formula & space group & system & functional & remark & formation energy [eV/atom] & lab value \\
\hline
MnFeCo2 & I-4m2 & - & HSE06 & doubtful: the cell isn't fully relaxed & -0.06 & - \\
MgYScAl & F$\bar{4}$3m & - & PBEsol & - & -0.29 & - \\
Mn$_{2}$VCo$_{6}$Ge$_{3}$ & Immm & - & PBEsol & - & -0.27 & - \\
HfZrMoIr & F$\bar{4}$3m & - & PBEsol & - & -0.55 & - \\
TiSi$_{3}$C$_{4}$ & P3m1 & - & HSE06 & doubtful: it includes the strain energy of another functional's geometry & -0.26 & - \\
copper antimony disulfide & C2/c & - & PBEsol & - & -0.16 & CuSbS2 (Pnma): formation enthalpy = -127 kJ/mol, or -0.329 eV per atom (at 298 K, by electromotive force measurements) \\
Co$_{2}$Ni$_{3}$ & R$\bar{3}$m & - & PET-OMat-S (machine-learned potential) & - & 0.00 & - \\
Hf5ZrB3N2 & P1 & - & r²SCAN & - & -1.12 & - \\
ordered Hf$_{4}$AuSi$_{0.5}$Ge$_{0.5}$C$_{2}$ & Imm2 & - & r2SCAN+D3(BJ)-ATM & - & -0.87 & - \\
Ag3Al4 & R-3m & - & MACE-MPA-0 (machine-learned potential) & - & -0.05 & - \\
Ir$_{2}$Al$_{8}$Ge & C2/m & - & HSE06 & - & -0.56 & - \\
PtCu$_{4}$ & I4/m & - & r2SCAN+SOC & - & -0.10 & - \\
HfPtPd$_{2}$ & I4/mmm & - & PBEsol & - & -0.89 & - \\
ZrPdAg & P63/mmc & - & LDA & doubtful: it includes the strain energy of another functional's geometry & -0.44 & - \\
AgSeO3 & P21/m & 2D form, layer number N = 1 & r2SCAN+rVV10 & - & -0.42 & - \\
strontium zirconate & C2/c & - & r²SCAN & - & -3.47 & SrZrO3 (orthorhombic perovskite, Pnma): formation enthalpy = -1768 kJ/mol, or -3.664 eV/atom (powder, 298.15 K, emf third-law analysis combined with binary oxide data) \\
HfTaB4 & P6/mmm & - & SevenNet-l3i5 (machine-learned potential) & - & -0.86 & - \\
TaMoSe$_{4}$ & Pm & two-dimensional structure, 1 layer & r2SCAN+D3(BJ) & - & -0.73 & - \\
Zr2Se3Te & Cc & sheet, 1 layer & LDA & doubtful: it includes the strain energy of another functional's geometry & -1.20 & - \\
RbO$_{4}$Br & Pnma & - & r²SCAN & - & -0.46 & - \\
Zr$_{5}$Ge$_{3}$N & P6$_{3}$/mcm & - & PBEsol & - & -1.19 & - \\
Ru$_{3}$Co$_{2}$RhAl$_{6}$ & Cmmm & - & r²SCAN & - & -0.74 & - \\
Zr$_{4}$Ti$_{2}$Ni$_{9}$ & Cm & - & MACE-MPA-0 (machine-learned potential) & - & -0.30 & - \\
ordered Mg$_{2}$RuAl$_{0.25}$In$_{0.75}$ & Imm2 & - & PBEsol & - & -0.06 & - \\
ordered In$_{0.2}$Al$_{0.8}$P$_{0.2}$Sb$_{0.8}$ & I$\bar{4}$ & - & MACE-MPA-0+D3(BJ) (machine-learned potential) & - & -0.14 & - \\
TiIrGa$_{5}$ & P4/mmm & - & rev-vdW-DF2 & doubtful: it includes the strain energy of another functional's geometry & -0.32 & - \\
WPt$_{3}$Cu$_{2}$ & P4/mmm & - & r²SCAN & - & -0.23 & - \\
KInTe$_{2}$ & I4/mcm & - & rSCAN & doubtful: it includes the strain energy of another functional's geometry & -0.87 & - \\
InAlS$_{3}$ & C2/m & - & r2SCAN+D3(BJ)-ATM & - & -0.98 & - \\
ZrAgAl & P63/mmc & - & MS0 & doubtful: it includes the strain energy of another functional's geometry & -0.39 & - \\
ordered Ga$_{0.5}$Al$_{0.5}$Te$_{0.125}$Se$_{0.375}$S$_{0.5}$ & P3m1 & - & MS-PBEl & doubtful: it includes the strain energy of another functional's geometry & -0.69 & - \\
Zr2ScIr6Co3 & C2/m & - & HSE06 & doubtful: it relaxed to a cell whose proportions differ from the given one's by over 8% & -0.73 & - \\